DFT results

According to PET-OMat-S (machine-learned potential), molybdenum diarsenide (I4/mmm) (remark: doubtful: it includes the strain energy of another functional's geometry) has an E_form of 0.1 eV/atom. According to GGA-PBEsol, zirconium germanate (Cmmm) (remark: without LO-TO splitting) has a maximum zone-center phonon frequency (no LO-TO splitting) of 781 1/cm. In the lab, ZrGeO4 (I41/a) shows a highest zone-centre phonon of 802 cm⁻¹ (powder, Raman spectroscopy). At the PET-MAD-S 1.6 (machine-learned potential) level, Hg₂CdMgS₄ (Pmm2) shows a lowest zone-centre optic mode frequency (negative when imaginary) of 23.39 1/cm. According to LDA, trigonal tellurium (P3₁21) (remark: without LO-TO splitting) has a maximum zone-center phonon frequency (no LO-TO splitting) of 124 1/cm. In experiments on it, the highest zone-centre phonon is 142 cm⁻¹ (Raman). At the GGA-PBE level, RuCoCuAl3 (Amm2) (+1.2% uniaxial strain along [100]) shows a distance from copper to the furthest atom in its first coordination sphere of 3.042 Å and an average lateral strain of -0.428 %. At the GGA-PBE level, Nd2Co12As3P4 (P-6) shows an a of 9.187 Å and a unit cell dimension c of 3.744 Å. According to AM05, Cd₂PbSSe₂ (P3̄m1) (+3.6% equibiaxial strain in (0001)) (remark: without LO-TO splitting) has a maximum zone-center phonon frequency (no LO-TO splitting) of 192 1/cm. According to GGA-PBEsol, ordered In₀.₁₂₅Al₀.₈₇₅N (Cmmm) (remark: doubtful) has an effective mass of electrons of 0.39 m_0. At the GGA-PBEsol level, Ag5AuSn2 (Pm) shows an E_form of -0.1 eV/atom. At the rev-vdW-DF2 level, Ni2GeSi (Pmc21) (+2.4% biaxial strain in the (001) plane, other dimensions held) shows a computed energy band gap of 0.0 eV. According to GGA-PBE, V3Ni (Pm-3n) has an electronic density of states near the Fermi level (within about 0.2 eV) of 1.387 states/eV per atom. At the MACE-MPA-0 (machine-learned potential) level, LaFe3Sn2 (P6/mmm) (-0.8% biaxial strain in the (0001) plane) shows an E(ε) − E(0) of 1.593 meV/atom and a ⟨σ∥⟩ (tension positive) of -1.703 GPa.